We ran revTPSS on hexagonal InSc3 and found that its net magnetization is 0.35 μB per atom. As measured, it has a saturation moment per atom of 0.0413 μB. We ran r2SCANh on Fe2TiO4 in Imma and found that its net magnetization is 0.00 μB per atom. Experimentally, Fe2TiO4 (spinel, Fd-3m) has a saturation moment per atom of 0.0514 μB. We ran r2SCAN on B2 HfRh and found that its net magnetization is 0.00 μB per atom. We ran HSEsol on jacobsite (Fe2MnO4) and found that its net magnetization is 0.71 μB per atom. In experiments on Fe2MnO4 (Fd-3m), the saturation moment per atom is 0.657 μB (spinel, 0 K). We ran LDA on Cs2CuCl4 in Pnma (remark: in its own antiferromagnetic order) and found that its net magnetization is 0.00 μB per atom. Experimentally, Cs2CuCl4 (I4/mmm) has a saturation moment per atom of 0.1457 μB (along c, 2 K, magnetometry). When HoRh in Pm-3m is calculated with revPBE (remark: 4f moments left out), the net magnetization is 0.00 μB per atom. When lacunar spinel GaS8V4 in F-43m, No. 216 is calculated with PBE0, the net magnetization is 0.54 μB per atom. Experimentally, it has a saturation moment per atom of 0.062 μB. When HoIr in Pm-3m is calculated with PBE (remark: 4f moments left out), the net magnetization is 0.00 μB per atom. When Eu3In2P4 in Pnnm is calculated with LDA, the net magnetization is 2.32 μB per atom. We ran RPBE on WAl4 in Cm and found that its net magnetization is 0.00 μB per atom. When the barium nickel fluoride BaNiF4 in Cmc2_1, No. 36 is calculated with r2SCAN0 (remark: in its own antiferromagnetic order), the net magnetization is 0.00 μB per atom. When MgCr2O4 in Fd-3m is calculated with RPBE (remark: in its own antiferromagnetic order), the net magnetization is 0.00 μB per atom. When B2CNi2Y in I4/mmm, No. 139 is calculated with HSE06+D3, the net magnetization is 0.00 μB per atom. When orthoferrite FeO3Tb is calculated with r2SCAN+U (remark: in its own antiferromagnetic order; 4f moments left out), the net magnetization is 0.00 μB per atom. When the La-Ti-Al compound LaTi2Al20 in Fd-3m, No. 227 is calculated with MS2, the net magnetization is 0.00 μB per atom. We ran HSEsol on Cr2K3P3S12 in P2_1/c, No. 14 (remark: it relaxed far from the starting structure; in its own antiferromagnetic order) and found that its net magnetization is 0.00 μB per atom. When C15 Cr2Zr in Fd-3m, No. 227 is calculated with PBE0 (remark: in its own antiferromagnetic order), the net magnetization is 0.00 μB per atom. We ran r2SCAN on the Sc-Pb compound Sc5Pb3 in P6_3/mcm, No. 193 and found that its net magnetization is 0.07 μB per atom. We ran PBEsol on BaFeO10Si4 in P4/ncc, No. 130 (remark: in its own antiferromagnetic order) and found that its net magnetization is 0.00 μB per atom. When Cu12Sb4S13 in I-43m is calculated with HSEsol, the net magnetization is 0.07 μB per atom. When the yttrium cobalt boride YCo3B2 in P6/mmm, No. 191 is calculated with r2SCAN+D3 (remark: in its own antiferromagnetic order), the net magnetization is 0.00 μB per atom. When the strontium chromium oxide Sr3Cr2O8 in R-3m, No. 166 is calculated with PBEsol, the net magnetization is 0.15 μB per atom. As measured, Sr3Cr2O8 (monoclinic, orbitally ordered, C2/c) has a saturation moment per atom of 0.1515 μB (single crystal, in a saturating field, 1.5 K, pulsed high-field magnetisation). When the cerium ruthenium silicide CeRu2Si2 in I4/mmm, No. 139 is calculated with r2SCANh (remark: in its own antiferromagnetic order), the net magnetization is 0.00 μB per atom. We ran OFR2 on the Pd-Hf-Ga compound Pd2HfGa in Fm-3m, No. 225 and found that its net magnetization is 0.00 μB per atom.